GGA-PBEsol predicts that Lu<sub>2</sub>TaNbO<sub>8</sub> (space group C2) (1 + 1 superlattice) has a bulk modulus of 168 GPa.

GGA-PBEsol gives Mg<sub>2</sub>TiGeO<sub>6</sub> (space group Amm2) (2 + 2 superlattice) a formation energy of -2.5 eV/atom.

BEEF-vdW gives Hf<sub>2</sub>Zr<sub>2</sub>C (space group P4/mmm) (1 + 1 superlattice) a theoretical band gap of 0.0 eV.

PET-MAD-S 1.6+D3(BJ) (machine-learned potential) predicts that SiGeS<sub>4</sub> (space group P2<sub>1</sub>) has a volume of 24 Å³/atom.

r²SCAN predicts that Mg<sub>2</sub>HgAs<sub>2</sub> (space group P3m1) has a volume of 22 Å³/atom.

r²SCAN gives SrCuP (space group P-6m2) a theoretical band gap of 0.0 eV.

HSE06 predicts that Co$_4$CuMnSn$_2$ (space group P4/mmm, No. 123) (1 + 1 superlattice) (remark: doubtful: it relaxed to a cell whose proportions differ from the given one's by over 8%) has a theoretical band gap of 0.0 eV.

MACE-MPA-0 (machine-learned potential) gives Ba<sub>2</sub>Sr<sub>2</sub>SbBiO (space group Cm) (2 + 2 superlattice) a formation energy of -1.5 eV/atom.

GGA-PBEsol predicts that Hf<sub>2</sub>CuPd (space group P4mm) (1 + 1 superlattice) has a density of states within about 0.4 eV of the Fermi level of 0.530 states/eV per atom and a highest zone-centre vibration of the computed cell of 174.6 cm⁻¹.

TPSS gives LaNbVSi<sub>2</sub>C (space group P4/mmm) (1 + 1 superlattice) a density of states within about 0.4 eV of the Fermi level of 0.596 states/eV per atom.

In experiments on ScPO4 (I41/amd), the volume is 10.50 Å³/atom (diffraction). GGA-PBEsol gives zircon-type ScPO<sub>4</sub> (space group I4<sub>1</sub>/amd) a volume of 10 Å³/atom.

HSE06 gives BaMgSbH (space group P4/nmm) a volume of 26 Å³/atom.

GGA-PBEsol gives A15 Nb<sub>3</sub>Ge a formation energy of -0.3 eV/atom.

TPSS predicts that HfTiIr<sub>2</sub> (space group P4/mmm) (1 + 1 superlattice) has a density of states within about 0.4 eV of the Fermi level of 0.887 states/eV per atom.

vdW-DF2 gives Au<sub>2</sub>AgIn (space group Pmmn) a density of states within about 0.4 eV of the Fermi level of 0.308 states/eV per atom.

Measurements on NbCo2 (Fd-3m) find a band gap of 0 eV (MgCu2 type, a metal, no gap). r²SCAN gives C15 NbCo2 (space group Fd-3m) a theoretical band gap of 0.0 eV.

HSE06 gives Ti<sub>6</sub>SnPb (space group Pm-3) (1 + 1 superlattice) a formation energy of -0.2 eV/atom.

MACE-MPA-0 (machine-learned potential) predicts that Pt<sub>6</sub>AgAu (space group P4/mmm) (3 + 3 superlattice) has a formation energy of 0.1 eV/atom.

GGA-PBEsol predicts that Ir<sub>2</sub>SiGeP<sub>2</sub> (space group Pm) (1 + 1 superlattice) has a shear modulus (Hill average) of 120.5 GPa, a Young's modulus (Hill average) of 300.3 GPa, a highest zone-centre vibration of the computed cell of 482.5 cm⁻¹, a Poisson's ratio (Hill average) of 0.246, a longitudinal speed of sound in a polycrystal of 6.019 km/s and a transverse speed of sound in a polycrystal of 3.495 km/s.

HSE06 gives LaCd3 (space group Fm-3m) a density of states within about 0.4 eV of the Fermi level of 0.336 states/eV per atom.

GGA-PBEsol gives HfZrNb4N2 (space group P4mm) (1 + 1 superlattice) a formation energy of -0.9 eV/atom.

PET-OMat-S (machine-learned potential) gives Y<sub>4</sub>PdPtAl<sub>2</sub> (space group Pmm2) (2 + 2 superlattice) a volume of 24 Å³/atom.

MACE-MPA-0 (machine-learned potential) predicts that Mg<sub>2</sub>CoCd<sub>3</sub> (space group R-3m) has a shear modulus (Hill average) of 27.14 GPa, a Young's modulus (Hill average) of 71.34 GPa, an elastic constant C11 of 97.33 GPa, an elastic constant C12 of 49.44 GPa, an elastic constant C13 of 43.90 GPa and an elastic constant C33 of 108.0 GPa.

r²SCAN gives CaMgPN3 (space group Cm) (2 + 2 superlattice) a median energy of the optical transitions of 8.843 eV.